{"compound": "CsMnSb", "space_group": "P4/nmm", "method": "PBEsol+U", "maximum spin magnetic moment on a single atom [Bohr magnetons]": 4.365, "expt.": "ordered moment = 4.31 μB (powder, for Mn, 10 K, neutron diffraction)"}